formula	symmetry	method	plasma frequency [eV]	root-mean-square Fermi velocity [×10⁵ m/s]	interconnect figure of merit ρλ [×10⁻¹⁶ Ω m²]	ω$_{p}$,min [eV]	ω$_{p}$,max [eV]	resistivity–mean free path product along the best axis [×10⁻¹⁶ Ω m²]	expt.
α-Ti	P63/mmc	r2SCAN	3.97	3.62	11.8	3.86	4.17	10.2	plasma energy 2.52 eV (Drude fit by eye to infrared optical constants)
tetragonal ScNi$_{2}$B$_{2}$C	I4/mmm, tetragonal	r2SCAN	4.48	3.69	10.0	4.41	4.51	9.90	-
HfNb8B12	Immm	r2SCAN	4.61	5.84	14.3	3.93	5.14	11.2	-
tetragonal ZrSnTe (zirconium tin telluride)	I4/mmm, tetragonal	r2SCAN	3.64	4.55	22.1	1.60	4.32	17.4	-